ordered W0.6Mo0.4 (space group C2/m), -2% biaxial strain in the (010) plane by PBE => maximum distance from Mo to its first-shell neighbors 2.764 Å, strain perpendicular to the (010) plane 1.767 %
SnSi2CGe2 (space group Cm), +2.4% biaxial strain in the (001) plane by r2SCAN => lattice parameter a 12.86 Å, unit cell dimension b 3.770 Å, c-axis length 5.326 Å, crystallographic density Dx 4.715 g/cm³, average distance from each atom to its closest neighbor 2.164 Å, shortest center-to-vertex distance in the Si coordination polyhedron 1.910 Å
TiNbC (space group P3m1) by PBE => crystallographic density Dx 6.232 g/cm³, average distance from each atom to its closest neighbor 2.153 Å, lattice parameter a 3.085 Å, c-axis length 4.938 Å, mean Nb-site bond distance (CN = 3) 2.183 Å
Cu3Al (space group P63/mmc) by r2SCAN => density of electronic states g(E) within roughly 0.2 eV on either side of the Fermi level 0.290 states/eV per atom, energy relative to the Pmmm phase -46.27 meV/atom
ordered Ba1.5Sr0.5SnO4 (space group Amm2) by rSCAN (remark: doubtful: it includes the strain energy of another functional's geometry) => formation enthalpy -2.59 eV per atom
TiNbO4 (space group P-4m2), at 1.5 GPa by PW91 => magnetic moment per atom 0.15 μB/atom
MgI2 (magnesium diiodide) (space group R-3m) by LDA => C33 29.75 GPa, C44 7.21 GPa, Poisson's ratio (Voigt–Reuss–Hill average) 0.267
PbSnSeTe (space group R3m) by vdW-DF (remark: without LO-TO splitting) => highest phonon wavenumber at q = 0 (without LO–TO splitting) 133 cm⁻¹
Ga3Al4P2As5 (space group Cm), -2% biaxial strain in the (010) plane by PBEsol => maximum distance from As to its first-shell neighbors 2.436 Å, strain perpendicular to the (010) plane 1.318 %
ordered Hf0.5Zr0.25Ti0.25O2 (space group P-42m), +1.5% biaxial strain in the (001) plane, other dimensions held by PET-OMat-S (machine-learned potential) (remark: without LO-TO splitting) => highest phonon wavenumber at q = 0 (without LO–TO splitting) 706 cm⁻¹
FeSi-type ruthenium monosilicide by GW (G₀W₀@PBE) (remark: doubtful: the step to a band edge, which was taken from another method's bands, may not hold here) => computed smallest valence-to-conduction band gap at the same k-point 0.424 eV [expt.: band gap 0.31 eV (activated resistivity)]
ordered Zr0.5Ti0.5Si0.75Ge0.25 (space group Pm) by MACE-MPA-0 (machine-learned potential) => shear modulus (VRH average) 88.96 GPa, Young's modulus (Voigt–Reuss–Hill average) 221.3 GPa
Mg3Zr2O7 (space group Cmc21) by PBEsol => volume per atom 11.3 A^3/atom
AgCuNiSn (space group F-43m), +1% biaxial strain in the (001) plane by PBE => density of electronic states g(E) within roughly 0.2 eV on either side of the Fermi level 0.418 states/eV per atom, average Fermi velocity 8.008 10⁵ m/s, E_strain 0.266 meV/atom
W3MoS8 (space group Imm2) by LDA => direction-averaged hole mass mh (harmonic mean) 0.646 mₑ
MoO3 (molybdic oxide), 2D slab, -0.75% biaxial strain in its plane by PBE => me* 0.62 mₑ